Simulation summary

When NiAlBO4 (space group Pnma, no. 62) is calculated with r2SCAN+U, the mean atomic volume is 9 Å³ per atom.

We ran r2SCAN meta-GGA on La17PaZn18Si18 (space group P-62m) and found that its mean atomic volume is 22 Å³ per atom.

We ran r2SCAN meta-GGA on Ca6Y2O9 (space group P-31m, no. 162) and found that its mean atomic volume is 15 Å³ per atom.

When Zr2TiSi2 (space group P4/mbm, no. 127) is calculated with r2SCAN meta-GGA, the mean atomic volume is 18 Å³ per atom.

When CdAlSbTe (space group Pmn2_1, no. 31) is calculated with r2SCAN+rVV10, the mean atomic volume is 32 Å³ per atom.

We ran DFT (PBEsol) on RhZr24O47 (space group P1, no. 1) and found that its mean atomic volume is 12 Å³ per atom.

We ran r2SCAN+rVV10 on MgAl2Se4 (space group Pc, no. 7) and found that its mean atomic volume is 25 Å³ per atom.

When Li2Mo3F20 (space group P-3, no. 147) is calculated with r2SCAN+U+rVV10, the mean atomic volume is 13 Å³ per atom.

When Fe3Co2Si5 (space group P2_12_12_1, no. 19) is calculated with r2SCAN meta-GGA, the mean atomic volume is 11 Å³ per atom.

We ran r2SCAN meta-GGA on Be3AlN3 (space group P-31m, no. 162) and found that its mean atomic volume is 7 Å³ per atom.

When Ta13Fe2 (space group Pnnm, no. 58) is calculated with r2SCAN meta-GGA, the mean atomic volume is 17 Å³ per atom.

When NaNi2AlO6 (space group Cc, no. 9) is calculated with r2SCAN+U+rVV10, the mean atomic volume is 11 Å³ per atom.

We ran r2SCAN+rVV10 on MgNiAl6V8O32 (space group P1, no. 1) and found that its mean atomic volume is 12 Å³ per atom.

When Hg7SnP4Br6 (space group P2_13, no. 198) is calculated with r2SCAN+rVV10, the mean atomic volume is 27 Å³ per atom. Measurements on Hg7SnP4Br6 (P213) find a volume of 27.06 Å³/atom (diffraction).

We ran r2SCAN meta-GGA on olivine-type Ca2GeS4 and found that its mean atomic volume is 25 Å³ per atom.

We ran r2SCAN meta-GGA on RhPtAs (space group P-62m) and found that its mean atomic volume is 15 Å³ per atom.

When TaSe2 (space group C2/m, no. 12) is calculated with r2SCAN+D4, the mean atomic volume is 22 Å³ per atom. As measured, TaSe2 (P63/mmc) has a volume of 21.67 Å³/atom (diffraction).

When Sr2Bi2O5 (space group P-3) is calculated with r2SCAN+rVV10, the mean atomic volume is 20 Å³ per atom.

When Be2GaGeSiN5 (space group Cmc2_1, no. 36) is calculated with r2SCAN meta-GGA, the mean atomic volume is 9 Å³ per atom.

We ran r2SCAN meta-GGA on YbAgGa2 (space group Pnma, no. 62) and found that its mean atomic volume is 19 Å³ per atom.

We ran r2SCANh on TlGa19As20 (space group I-4, no. 82) and found that its mean atomic volume is 23 Å³ per atom.

When InNbTe2 (space group P-6m2) is calculated with r2SCAN+rVV10, the mean atomic volume is 26 Å³ per atom.

We ran r2SCAN+rVV10 on tetragonal PbO and found that its mean atomic volume is 20 Å³ per atom. In the lab, it shows a volume of 19.63 Å³/atom (78 K, diffraction).

We ran r2SCAN meta-GGA on TaN (space group P-6m2, no. 187) and found that its mean atomic volume is 11 Å³ per atom. In the lab, TaN (P6/mmm) shows a volume of 11.28 Å³/atom (diffraction).

We ran r2SCAN meta-GGA on Zn3Al6SiP4Se8 (space group P2, no. 3) and found that its mean atomic volume is 22 Å³ per atom.

We ran r2SCAN+rVV10 on YZrGe2 (space group P2_1/m, no. 11) and found that its mean atomic volume is 20 Å³ per atom.

We ran r2SCAN+U on monoclinic Mo8O23 (space group P2/c, no. 13) and found that its mean atomic volume is 14 Å³ per atom. As measured, Mo8O23 (P2/c) has a volume of 14.21 Å³/atom (diffraction).

We ran r2SCAN meta-GGA on FeIr2Zn2 (space group I4/mmm) and found that its mean atomic volume is 13 Å³ per atom.

When Sr3WN4 (space group Pmn21) is calculated with r2SCANh, the mean atomic volume is 19 Å³ per atom.

When In5Ga2AlAs8 (space group I-4m2, no. 119) is calculated with HSE06 hybrid DFT, the mean atomic volume is 26 Å³ per atom.

We ran r2SCAN+rVV10 on K2SiAs2 (space group Ibam, no. 72) and found that its mean atomic volume is 29 Å³ per atom.

When Mn5Fe (space group Cmmm, no. 65) is calculated with r2SCAN meta-GGA, the mean atomic volume is 14 Å³ per atom.